{"formula": "As1 Bi2 Mg4 O12 P1", "sg": "Amm2, No. 38", "case": "under 3 GPa pressure", "xc": "DFT-PBEsol", "softest optical mode frequency at q = 0 (negative if unstable) [1/cm]": -64.46, "average electronic part of the relative permittivity": 3.694, "zero-frequency electronic refractive index (directional average)": 1.922}
{"formula": "Be1 Cd1 Se1 Te2 Zn1", "sg": "C2, No. 5", "xc": "DFT-r2SCAN", "softest optical mode frequency at q = 0 (negative if unstable) [1/cm]": 45.43, "average electronic part of the relative permittivity": 7.141, "zero-frequency electronic refractive index (directional average)": 2.672}
{"formula": "SnSe2", "sg": "P-4m2", "xc": "HSEsol", "computed lowest direct bandgap [eV]": 1.036, "experiment": "SnSe2 (CdI2 type, P-3m1): smallest direct gap 1.97 eV (single crystal, 77 K, allowed direct transitions, optical absorption edge)"}
{"formula": "C1 N2 O2 Y2", "sg": "P6_3/mmc, No. 194", "case": "uniaxial [0001] strain of +0.75%", "xc": "HSE06+BSE", "E_b^exc of the direct-exciton ground state [eV]": 0.734, "RI at 589 nm (incl. excitons)": 2.051}
{"formula": "Al3 Ga1 N3 Sb1", "sg": "P3m1, No. 156", "xc": "rev-vdW-DF2", "N(E) within ~0.2 eV of E_F [states/eV per atom]": 0.142}
{"formula": "Cu4 Fe3 Ga1", "sg": "P4/mmm, No. 123", "xc": "optB88-vdW", "N(E) within ~0.2 eV of E_F [states/eV per atom]": 0.688, "spin polarization near E_F [%]": -56.60, "maximum site-projected spin moment [μB]": 2.673}
{"formula": "Mg4 Se3 Te1", "sg": "Cm, No. 8", "xc": "DFT-r2SCAN", "formation enthalpy [eV atom⁻¹]": -1.35}
{"formula": "γ-tellurium dioxide", "case": "+1.5% shear, axes [010] and [001]", "xc": "DFT-r2SCAN", "softest optical mode frequency at q = 0 (negative if unstable) [1/cm]": 53.79, "average electronic part of the relative permittivity": 4.566, "zero-frequency electronic refractive index (directional average)": 2.137, "experiment": "unstrained TeO2 (alpha, tetragonal paratellurite, P41212): electronic permittivity 5.38 (single crystal, along c, 300 K, FT-IR reflectance); unstrained TeO2 (phase not stated): refractive index 2.35 (visible)"}